We ran PBEsol on tetragonal AgMn2SbTe4 (I-42m, tetragonal) (remark: not the ground state) and found that its total magnetic moment per atom is 1.23 μB per atom.
We ran HSEsol on B2 TiAu (Pm-3m, cubic) (remark: doubtful) and found that its total magnetic moment per atom is 0.67 μB per atom.
When trigonal MnFe2Co4Pd2 (P3m1, trigonal) is calculated with HSE06, the total magnetic moment per atom is 1.97 μB per atom.
We ran PBEsol on orthorhombic Fe5Sn2Si (Cmmm, orthorhombic) (-1.5% strain applied along the [010] axis) (remark: not the ground state) and found that its total magnetic moment per atom is 0.19 μB per atom.
We ran PBEsol on an ultrathin sheet of CrS2 (remark: not the ground state) and found that its total magnetic moment per atom is 0.68 μB per atom.
We ran r2SCAN on Heusler TiFe2Ga (ε_biax = -0.75% in the (001) plane) (remark: doubtful) and found that its total magnetic moment per atom is 0.91 μB per atom.
When hexagonal VCo7 (P-6m2, hexagonal) is calculated with r2SCAN (remark: doubtful), the total magnetic moment per atom is 1.11 μB per atom.
Experiment gives unstrained MnCo2Si (Fm-3m) a saturation moment per atom of 1.195 μB (single crystal, 5 K, SQUID magnetometry). When L21 MnCo2Si (ε_biax = +1% in the (111) plane) is calculated with HSE06, the total magnetic moment per atom is 1.26 μB per atom.
We ran HSE12s on Zr2TiCu3 (P4/mmm) and found that its total magnetic moment per atom is 0.52 μB per atom.
When Mg4Co2NiZn (R-3m) is calculated with optB88-vdW+SOC, the total magnetic moment per atom is 0.14 μB per atom.
When orthorhombic Mn2N (Pnnm, orthorhombic) (ε_biax = +2% in the (001) plane) is calculated with WC, the total magnetic moment per atom is 1.49 μB per atom.
We ran PBEsol+SOC on tetragonal WFe2Ni (P4/mmm, tetragonal) (ε_biax = -0.8% in the (001) plane) and found that its total magnetic moment per atom is 0.42 μB per atom.
When orthorhombic Mn3AgAl4 (Pmmm, orthorhombic) is calculated with LDA, the total magnetic moment per atom is 0.59 μB per atom.
We ran PBEsol on hexagonal ordered Fe2Ga0.5Al0.5N (P-6m2, hexagonal) and found that its total magnetic moment per atom is 0.07 μB per atom.
When tetragonal Ru2CoPt4Ag (P4/mmm, tetragonal) is calculated with optB88-vdW, the total magnetic moment per atom is 0.54 μB per atom.
We ran WC on B2 CoSi (ε_biax = -1.5% in the (001) plane) and found that its total magnetic moment per atom is 0.25 μB per atom.